{"compound": "monoclinic MgPb2I6", "space_group": "C2/m, monoclinic", "system": "+3% uniaxial strain along [010]", "method": "HSE12s", "calculated smallest direct gap [eV]": 3.345}
{"compound": "monoclinic CaGeS2", "space_group": "Pm, monoclinic", "method": "GW (G₀W₀@HSE06)", "calculated smallest direct gap [eV]": 1.108}
{"compound": "CsKPtH2", "space_group": "R3m", "method": "HSE06 hybrid DFT", "calculated smallest direct gap [eV]": 3.311}
{"compound": "rhombohedral Sr4OSe3", "space_group": "R-3m, rhombohedral", "method": "r²SCAN+D3(BJ)", "calculated smallest direct gap [eV]": 3.074}
{"compound": "monoclinic Ba2SrPbSe4", "space_group": "P2/m, monoclinic", "method": "HSE06 hybrid DFT", "calculated smallest direct gap [eV]": 2.950}
{"compound": "In3AlS6", "space_group": "Cm", "method": "DD-RSH-CAM", "calculated smallest direct gap [eV]": 2.469}
{"compound": "stannite Cu2CdSnS4", "system": "at 6 GPa", "method": "DFT (PBEsol)", "remark": "doubtful: the gap is so narrow that the bands may be crossed or inverted", "calculated smallest direct gap [eV]": 0.069, "experiment": "Cu2CdSnS4 (I-42m) at ambient pressure: band gap 1.45 eV"}
{"compound": "cubic ordered Hg0.75Zn0.25S", "space_group": "P-43m, cubic", "method": "DFT (PBEsol)", "remark": "doubtful: the gap is so narrow that the bands may be crossed or inverted", "calculated smallest direct gap [eV]": 0.020}
{"compound": "rhombohedral BeCd2ZnSe4", "space_group": "R3m, rhombohedral", "method": "HISS+SOC", "calculated smallest direct gap [eV]": 2.156}
{"compound": "monoclinic ordered AlP0.5Sb0.5", "space_group": "Cm, monoclinic", "system": "on the lattice of Ga2PSb", "method": "HISS", "calculated smallest direct gap [eV]": 1.710}
{"compound": "orthorhombic BaZnO2", "space_group": "Cmcm, orthorhombic", "method": "DFT-LDA", "calculated smallest direct gap [eV]": 2.424}
{"compound": "triclinic SnGe7Si4", "space_group": "P1, triclinic", "system": "-1.6% biaxial strain in the (001) plane", "method": "GFN1-xTB (tight binding)", "remark": "doubtful: the gap is so narrow that the bands may be crossed or inverted", "calculated smallest direct gap [eV]": 0.231}
{"compound": "hexagonal NaAgSe", "space_group": "P6_3/mmc, hexagonal", "method": "HSE06 hybrid DFT", "calculated smallest direct gap [eV]": 0.648}
{"compound": "Mg6HfO8", "space_group": "Fm-3m", "method": "HSE06 hybrid DFT", "calculated smallest direct gap [eV]": 6.252}
{"compound": "trigonal Mg3Cd3S4Te2", "space_group": "P3m1, trigonal", "system": "on the lattice of Mg3Zn3S4Te2", "method": "DFT-LDA", "calculated smallest direct gap [eV]": 0.379}
{"compound": "rhombohedral ordered Mg0.5Cd0.5O", "space_group": "R-3m, rhombohedral", "system": "+2% biaxial strain in the (0001) plane", "method": "DD-PBE0", "calculated smallest direct gap [eV]": 3.612}